Within HSE06+D3(BJ), V2SeS3H2 in #6 is found to have a computed band gap E_g of 1.5 eV.

Within sX-LDA, the (11-20) surface of Mg2Cd2S3Te in P3m1 (10.5 Å film) is found to have a computed band gap E_g of 1.9 eV.

Within DFT (PBEsol), a thin film exposing the (10-10) face of Zr2NiZn3 (thickness ≈ 9 Å, indices referred to the ordered cell, Li substituted for the outermost Zn) is found to have a computed band gap E_g of 0.0 eV.

Ti2HfSnS8 in #2 was studied in BEEF-vdW, where its computed band gap E_g equals 0.0 eV.

A thin film exposing the (001) face of Mg3PtPd (~9 Å thick ({110} of the parent tetragonal lattice), outermost Mg replaced by Li) was studied in DFT (r2SCAN), where its computed band gap E_g equals 0.0 eV.

Within hybrid DFT (HSE06), CuZn2Al(100) in #139 (3.8 Å thick film) is found to have a computed band gap E_g of 0.0 eV.

Within TASK, LiTaCoAl(110) in #216 (12.5 Å thick film) is found to have a computed band gap E_g of 0.0 eV.

InAl3P3As in Pm was studied in GW (G0W0@HSE06), where its computed band gap E_g equals 2.6 eV.

Within hybrid DFT (HSE06), ScMoB2(010) in #38 (8.1 Å thick film) is found to have a computed band gap E_g of 0.0 eV.

Within HSEsol, the (001) surface of Au3InGaSb in P21/m (8.1 Å film) is found to have a computed band gap E_g of 0.0 eV.

Within DFT (r2SCAN), Ir3Co4(11-20) in #166 (3.9 Å thick film) is found to have a computed band gap E_g of 0.0 eV.

Rh2CuAl8 in C2/m was studied in hybrid DFT (HSE06), where its computed band gap E_g equals 0.0 eV.

W2Co3 in Fdd2 was studied in hybrid DFT (HSE06), where its computed band gap E_g equals 0.0 eV.

The (110) surface of Ir4PtAl5 in P4/mmm (4.1 Å film) was studied in DFT (PBEsol), where its computed band gap E_g equals 0.0 eV.

ZrTa2WC4(11-20) in #160 (6.3 Å thick film) was studied in HSE03, where its computed band gap E_g equals 0.0 eV.

Sc3InN4(001) in #59 (12.7 Å thick film) was studied in HSE12, where its computed band gap E_g equals 1.0 eV.

FeCo5Ni12 in #65 was studied in DFT (PBEsol), where its computed band gap E_g equals 0.0 eV.

A thin film exposing the (110) face of NiFe (~10 Å thick ({110} of the parent cubic lattice), outermost Fe replaced by Mn) was studied in DFT (r2SCAN), where its computed band gap E_g equals 0.0 eV.

TaReSi in #189 was studied in DFT (PBEsol), where its computed band gap E_g equals 0.0 eV. Measurements on TaReSi (Ima2) find a band gap of 0 eV (a metal, no gap).

Within HSEsol+SOC, ScPtAg(100) in #129 (8.7 Å thick film) is found to have a computed band gap E_g of 0.0 eV.

Within r²SCAN+SOC, the (100) surface of LaNb2Al4 in I4/mmm (7.0 Å film) is found to have a computed band gap E_g of 0.0 eV.

Within HSE06+D3(BJ), NbSn2Te4Se2 in #12 is found to have a computed band gap E_g of 0.0 eV.

Within hybrid DFT (HSE06), VNbO4(001) in #13 (10.0 Å thick film) is found to have a computed band gap E_g of 2.6 eV.

Ca2Cu2Sn(010) in #15 (5.6 Å thick film) was studied in HISS, where its computed band gap E_g equals 0.0 eV.

Zr4Se7S in #160 was studied in r²SCANh, where its computed band gap E_g equals 0.8 eV.

Sc5PdGa4(101) in #123 (13.0 Å thick film) was studied in r²SCAN+SOC, where its computed band gap E_g equals 0.0 eV.

A (110) film of HfIrSn (about 9 Å thick, with Ru for the outermost Ir) was studied in DFT (LDA), where its computed band gap E_g equals 0.0 eV.

Ba3SrO8 in #71 was studied in PBEsol+D3, where its computed band gap E_g equals 2.2 eV.

Within GW (G0W0@r²SCAN), RbKZnSi in #38 is found to have a computed band gap E_g of 1.1 eV.

Within hybrid DFT (HSE06), Rb2AgNbSe4(100) in #70 (6.0 Å thick film) is found to have a computed band gap E_g of 1.1 eV.

Pt5CdSi in #123 was studied in HSEsol, where its computed band gap E_g equals 0.0 eV.

Within DFT (PBEsol), NbVMn2 in P4/mmm is found to have a computed band gap E_g of 0.0 eV.